Calculated properties

At the DFT-PBE level, YCo4B [P6/mmm] shows a lattice constant a of 5.009 Å and a lattice constant c of 6.815 Å. In experiments on YCo4B (P6/mmm), a = 5.02, c = 6.893 Å (diffraction).

At the DFT-PBEsol level, ordered Sn$_{0.5}$Ge$_{0.25}$Si$_{0.25}$O$_2$ [Cmmm] (-1.5% biaxial strain in the (010) plane) shows a lattice constant a of 6.267 Å, a lattice constant b of 6.516 Å, a lattice constant c of 5.931 Å, a density of 6.392 g/cm³, a mean distance to the nearest neighbour of 1.841 Å and a shortest distance from O to its first shell of neighbours of 1.758 Å.

According to DFT-PBE, In$_2$CuGeO$_6$ [P-6m2] (at 16 GPa) (remark: doubtful) has a lattice constant a of 3.370 Å and a mean distance from the Cu site to its 3 nearest neighbours of 1.939 Å.

At the DFT-PBE level, Sn$_5$PbBa$_4$O$_{15}$ [P4/mmm] (+1% biaxial strain in the (001) plane) shows a lattice constant a of 4.219 Å, a lattice constant c of 20.75 Å, a density of 7.151 g/cm³, a mean distance to the nearest neighbour of 2.263 Å, a shortest distance from Sn to its first shell of neighbours of 2.037 Å and a longest distance from Sn to its first shell of neighbours of 2.109 Å.

According to DFT-PBE, ordered K$_{0.5}$Na$_{0.5}$Fe$_2$As$_2$ [Cmmm] (spins ferromagnetic) has a lattice constant a of 5.265 Å, a lattice constant c of 5.265 Å, a density of 5.132 g/cm³ and a mean distance to the nearest neighbour of 2.533 Å.

According to DFT-r2SCAN, TiPbBa$_2$O$_6$ [Pmm2] (-3.6% uniaxial strain along [100]) has a lattice constant a of 4.004 Å, a lattice constant b of 8.301 Å, a lattice constant c of 4.306 Å, a density of 7.260 g/cm³, a mean distance to the nearest neighbour of 2.134 Å and a shortest distance from Pb to its first shell of neighbours of 2.017 Å.

At the DFT-PBEsol level, ZrO2 [P42/nmc] (+1.5% uniaxial strain along [001]) shows a lattice constant a of 3.581 Å, a lattice constant c of 5.254 Å, a density of 6.074 g/cm³, a mean distance to the nearest neighbour of 2.071 Å, a shortest distance from O to its first shell of neighbours of 2.071 Å and a longest distance from O to its first shell of neighbours of 2.071 Å. Experimentally, unstrained ZrO2 (tetragonal, P42/nmc) has a = 5.11 Å (face-centred fluorite-type cell) and a density of 6.1 g/cm³.

According to DFT-PBE, Hg$_3$Cu$_6$As$_4$S$_{12}$ [R3] has a lattice constant a of 13.95 Å, a lattice constant c of 9.459 Å, a density of 5.210 g/cm³, a mean distance to the nearest neighbour of 2.344 Å, a shortest distance from S to its first shell of neighbours of 2.292 Å and a longest distance from S to its first shell of neighbours of 2.622 Å. In the lab, it shows a = 13.73, c = 9.329 Å (aktashite) and a density of 5.5 g/cm³ (aktashite).

At the DFT-PBEsol level, ZrCe$_3$O$_8$ [C2/c] shows a lattice constant a of 10.63 Å, a lattice constant b of 10.70 Å, a lattice constant c of 5.344 Å, a density of 6.989 g/cm³, a mean distance to the nearest neighbour of 2.194 Å and a β of the conventional cell of 90.49 °.

At the DFT-PBE level, GeTiO$_4$ [P-42$_1$m] (-1.6% biaxial strain in the (001) plane) shows a lattice constant a of 4.478 Å, a lattice constant c of 5.999 Å, a density of 5.093 g/cm³, a mean distance to the nearest neighbour of 1.919 Å, a shortest distance from O to its first shell of neighbours of 1.912 Å and a longest distance from O to its first shell of neighbours of 1.972 Å.

According to PBE+D3(BJ), Sn$_3$SSe$_5$ [P3m1] (-4.5% uniaxial strain along [0001]) has a lattice constant a of 3.835 Å, a lattice constant c of 17.09 Å, a density of 5.973 g/cm³, a mean distance to the nearest neighbour of 2.700 Å, a shortest distance from Se to its first shell of neighbours of 2.716 Å and a longest distance from Se to its first shell of neighbours of 2.723 Å.

According to DFT-PBEsol, In$_2$CS [R3m] has a lattice constant a of 3.795 Å, a lattice constant c of 19.82 Å, a density of 5.515 g/cm³ and a mean distance to the nearest neighbour of 2.269 Å.

At the DFT-PBE level, HfZrTi2O8 [C2/m] (-2.25% uniaxial strain along [001]) shows a lattice constant a of 9.625 Å, a lattice constant b of 6.258 Å, a lattice constant c of 4.644 Å, a density of 5.858 g/cm³, a mean distance to the nearest neighbour of 1.996 Å and a shortest distance from Hf to its first shell of neighbours of 2.067 Å.

According to DFT-PBE, ordered Cd$_{0.25}$Zn$_{0.75}$S$_{0.25}$Te$_{0.75}$ [Pm] (-1% biaxial strain in the (001) plane) has a lattice constant a of 10.18 Å, a lattice constant b of 4.272 Å, a lattice constant c of 10.40 Å, a density of 5.319 g/cm³, a mean distance to the nearest neighbour of 2.556 Å and a shortest distance from Te to its first shell of neighbours of 2.638 Å.

According to DFT-PBE, CuAu$_2$Ge$_3$ [P-3m1] (-0.75% biaxial strain in the (0001) plane) has a lattice constant a of 3.973 Å, a lattice constant c of 16.30 Å, a density of 10.06 g/cm³, a mean distance to the nearest neighbour of 2.615 Å, a shortest distance from Ge to its first shell of neighbours of 2.561 Å and a longest distance from Ge to its first shell of neighbours of 2.732 Å.

According to DFT-PBE, Co5Fe4NdSi4 [I4/mcm, tetragonal] has a lattice constant a of 7.821 Å and a lattice constant c of 11.38 Å.